First-principles data

sanbornite (BaSi₂O₅); revPBE; formation energy from the elements -2.8 eV/atom [experiment: formation enthalpy = -2553 kJ/mol (298 K, calorimetry)]
NaBO2 (R-3c); PBEsol; unit-cell edge length a 11.904 Å; unit-cell edge length c 6.396 Å [experiment: a = 11.93, c = 6.46 Å]
zinc-blende InP (F4̄3m); LAK; V/N 27 Å3/atom [experiment: volume = 25.03 Å³/atom (diffraction)]
GdAgGe (P-62m); PBE+D3; longitudinal acoustic velocity (v_L) 4.19 km s⁻¹; S-wave velocity V_S 2.41 km s⁻¹; Debye temp. 290 K
La₂O₂Te (I4/mmm); HSE06, corrected for spin-orbit coupling; theoretical minimum direct band gap 2.76 eV
rock-salt PbSe (Fm-3m); r2SCAN; highest zone-centre mode frequency (LO/TO splitting included) 145 cm-1; ν_LO(Γ) 145 cm-1 [experiment: zone-centre LO phonon = 133 cm⁻¹ (NaCl type, 300 K)]
ilmenite TiFeO₃; PBE; formation energy from the elements -2.2 eV/atom [experiment: formation enthalpy = -1231.2 kJ/mol (ilmenite, 298.15 K)]
USi₂ (I4₁/amd); MACE-MPA-0 (a learned potential that was trained on PBE), at its own relaxed structure and not DFT's; formation energy from the elements -0.3 eV/atom [experiment: formation enthalpy = -131 kJ/mol (direct-reaction calorimetry)]
C15 Rh₂Gd; AM05; formation energy from the elements -0.7 eV/atom [experiment: formation enthalpy = -196 kJ/mol, or -0.678 eV per atom (give or take 0.017, by direct synthesis calorimetry)]
hexagonal Mn₃Ge (P6₃/mmc); HSE06+D3; magnetic moment 1.0 Bohr magnetons per atom [experiment: Mn3Ge (D0_22, I4/mmm): saturation moment per atom = 0.23 μB (298 K, composition Mn3.4Ge)]
η-Ni₂Ti₄O; RPBE; unit-cell edge length a 11.427 Å [experiment: a = 11.328 Å (X-ray and neutron powder diffraction)]
BeAl2O4 (Pnma); RPBE; V/N 9 Å3/atom [experiment: volume = 8.16 Å³/atom (diffraction)]